[GGA-PBE] delta-VN: average volume per atom = 8.7 Å3/atom [measured: volume = 8.79 Å³/atom (diffraction)]
[AM05] zircon-type DyVO4: average volume per atom = 13.2 Å3/atom [measured: volume = 13.42 Å³/atom (diffraction)]